{"compound": "PbCdAg12Mg10", "space_group": "C2/m", "method": "PET-OMat-S (machine-learned potential)", "formation enthalpy [eV/atom]": -0.21}
{"compound": "InYI6", "space_group": "C2", "system": "2D sheet, 1L", "method": "r²SCAN", "remark": "doubtful: it includes the strain energy of another functional's geometry", "formation enthalpy [eV/atom]": -1.29}
{"compound": "6H-PbI2", "measured": "PbI2 (CdI2 type, P-3m1): formation enthalpy -175 kJ/mol", "method": "DFT-LDA", "remark": "doubtful: it includes the strain energy of another functional's geometry", "formation enthalpy [eV/atom]": -0.94}
{"compound": "ZrSrSbAsO8", "space_group": "Cm", "method": "TM", "formation enthalpy [eV/atom]": -2.19}
{"compound": "Ta2Rh3", "space_group": "Fdd2", "method": "HSE", "remark": "doubtful: it includes the strain energy of another functional's geometry", "formation enthalpy [eV/atom]": -0.66}
{"compound": "GeBi2Te4", "space_group": "I-4m2", "measured": "GeBi2Te4 (R-3m): formation enthalpy -149.8 kJ/mol, or -0.2218 eV/atom (powder, 298 K, EMF of concentration cells)", "method": "GGA-PBEsol", "formation enthalpy [eV/atom]": -0.05}
{"compound": "Ag2RhMg3", "space_group": "P-3m1", "method": "MACE-MPA-0 (machine-learned potential)", "formation enthalpy [eV/atom]": -0.34}
{"compound": "BaHfV2O8", "space_group": "P-3m1", "method": "HSE", "formation enthalpy [eV/atom]": -2.98}
{"compound": "Pt3NiRh3", "space_group": "Cmcm", "method": "PET-OMat-S (machine-learned potential)", "formation enthalpy [eV/atom]": -0.03}
{"compound": "ordered Ta0.75Nb0.25P", "space_group": "Imm2", "method": "HSE", "remark": "doubtful: it includes the strain energy of another functional's geometry", "formation enthalpy [eV/atom]": -1.12}
{"compound": "ordered W0.5Mo0.5S1.5Se0.5", "space_group": "Pmc21", "method": "DFT-LDA", "remark": "doubtful: it includes the strain energy of another functional's geometry", "formation enthalpy [eV/atom]": -0.96}
{"compound": "BiTeSe4", "space_group": "P2/m", "method": "HSE06+D3(BJ)", "remark": "doubtful: it includes the strain energy of another functional's geometry", "formation enthalpy [eV/atom]": -0.03}
{"compound": "LaPdP", "space_group": "P63/mmc", "method": "HSE", "remark": "doubtful: it includes the strain energy of another functional's geometry", "formation enthalpy [eV/atom]": -1.53}
{"compound": "PdCo2La6", "space_group": "P-31m", "method": "GGA-PBEsol", "formation enthalpy [eV/atom]": -0.16}
{"compound": "Sn2PbK2Se4", "space_group": "C2/m", "method": "DFT-LDA", "remark": "doubtful: it includes the strain energy of another functional's geometry", "formation enthalpy [eV/atom]": -0.74}
{"compound": "AlNi2Ge3", "space_group": "C2221", "method": "r²SCAN", "formation enthalpy [eV/atom]": -0.26}